At the SCAN+rVV10 level, a neutral K vacancy in KNaHgTe2 (I-4m2) (25-atom cell, from the pure elements) (remark: doubtful: it includes the strain energy of another functional's geometry) shows a formation energy of 3.1 eV.

According to SCAN+rVV10, KAuCdS2(010) surface (P2/c) (slab thickness = 16.0 Å) (remark: doubtful: it includes the strain energy of another functional's geometry) has a surface energy of 0.6 J/m2.

At the r2SCAN level, a neutral Si vacancy in Ti3VSi2Ge2 (Pmmm) (32-atom cell) shows a density of states within about 0.4 eV of the Fermi level of 0.656 states/eV per atom.

According to PBEsol, SrAu2Ga2Sn (P-3m1) has a volume of 22 Å³/atom.

At the BEEF-vdW level, Pt2Co5Al7 (P2/m) shows a net magnetic moment of 0.2 μB/atom.

According to r2SCAN+D3(BJ)-ATM, RuIrCu(101) surface (P4/nmm) (slab thickness = 10.4 Å) has a surface energy of 2.9 J/m2.

At the PBEsol level, a Zn_Hg center (site 3 of 3) in Hg3SSe2 (Cc) (1 in every 18 substituted) shows a substitution energy of -0.9 eV.

At the r2SCAN level, the (010) surface of Al5As2Sb3 (Cm) (8.4 Å film) shows a computed smallest direct gap of 1.396 eV.

According to PBEsol, CeNi2Si2 (I4/mmm) has a volume of 15 Å³/atom. Measurements on CeNi2Si2 (I4/mmm) find a volume of 15.49 Å³/atom (diffraction).

At the r2SCAN+D3(BJ) level, La2Bi2O4I3Br (I4mm) shows an onset of strong absorption (10 per μm) of 3.452 eV, a reflectance at 589 nm of 19.43 %, a refractive index at 589 nm of 2.576, an extinction coefficient at 589 nm of 0.000, a refractive index at 193 nm of 1.886 and an extinction coefficient at 193 nm of 1.593.

At the PBEsol+DMFT level, Ni3Ge2(0001) surface (R-3m) (slab thickness = 6.1 Å) shows a largest lasting moment of a d shell in the paramagnet of 0.069 μB, a largest instantaneous moment of a d shell of 1.005 μB and a mass enhancement of the quasiparticles of 1.345.

At the r2SCAN level, an As_Ge center (9-fold site) in Y5Ge3 (Fmmm) (1 in every 12 substituted) shows a substitution energy of -0.9 eV.